Calculated properties

1. ordered NaBr0.25Cl0.75 (space group #221): M05 calculated band-gap energy 7.41 eV
2. thallium tantalum fluoride TlTaF6 (space group #166): CAM-B3LYP+SOC calculated band-gap energy 9.16 eV
3. L21 ScAu2Al: N12 calculated band-gap energy 0.00 eV; vs measured: band gap = 0 eV (a metal, no gap)
4. Ti-Mo-W-Al compound TiMoWAl (space group #99): HISS+SOC calculated band-gap energy 0.00 eV
5. In4AlN5 (space group R3m), -4.5% uniaxial strain along [1-100]: optPBE-vdW calculated band-gap energy 0.00 eV
6. Ti6In2O (space group P-3m1): DFT (PBEsol) calculated band-gap energy 0.00 eV
7. Na2InSbI5Br (space group #1): MS2 calculated band-gap energy 1.32 eV
8. VCo3 (space group Pm-3m): SCAN calculated band-gap energy 0.00 eV
9. CsRbH2Te2 (space group Pm): DD-PBE0 calculated band-gap energy 4.43 eV
10. β-BeO, +2.4% biaxial (001) strain at constant perpendicular cell length: hybrid DFT (HSE06) calculated band-gap energy 8.67 eV; vs measured: unstrained BeO (P63mc): band gap = 10.6 eV
11. yttrium indium oxide YInO3 (space group #62), (010) plane strained biaxially by -1.6%: r2SCAN+D3(BJ) calculated band-gap energy 3.56 eV; vs measured: unstrained YInO3 (P63cm): band gap = 3.8 eV (powder, diffuse reflectance edge)
12. BeZn2CdSe4 (space group P-42m): GW (G₀W₀@r2SCAN) calculated band-gap energy 2.74 eV
13. Ca-Hg compound CaHg2 (space group #12): hybrid DFT (HSE06) (remark: doubtful) calculated band-gap energy 0.00 eV
14. Y2S3 (space group Fddd), on the lattice of Sc2S3: DD-r2SCANH calculated band-gap energy 2.18 eV; vs measured: unstrained Y2S3 (monoclinic, P21/m): band gap = 2.58 eV
15. Sc-Pt-Ni-Ga compound ScPtNiGa (space group #187): hybrid DFT (HSE06) calculated band-gap energy 0.00 eV
16. rubidium lanthanum indium bromide RbLaIn2Br6 (space group #146): evGW@r2SCAN calculated band-gap energy 5.93 eV
17. calcium gold phosphide Ca2AuP (space group #160): hybrid DFT (HSE06) calculated band-gap energy 0.76 eV
18. Mo2GaC MAX phase (space group P63/mmc), +2% uniaxial strain along [1-100]: DFT (LDA) calculated band-gap energy 0.00 eV; vs measured: unstrained Mo2GaC (P63/mmc): band gap = 0 eV (a metal, no gap)
19. lanthanum zinc silicide LaZnSi (space group #187): r2SCAN+rVV10 calculated band-gap energy 0.00 eV
20. ordered MoS0.5Te1.5 (space group #164), (0001) plane strained biaxially by -2%: LDA (VWN) calculated band-gap energy 0.00 eV
21. SbB3N4 (space group #115): hybrid DFT (HSE06) calculated band-gap energy 0.00 eV
22. LaGaO2S (space group #99): DD-r2SCANH calculated band-gap energy 3.37 eV
23. NaMgBN2 (space group #119), uniaxial [001] strain of -0.75%: hybrid DFT (HSE06) calculated band-gap energy 3.02 eV
24. Ga2SSeTe (space group #8): mBJ calculated band-gap energy 1.49 eV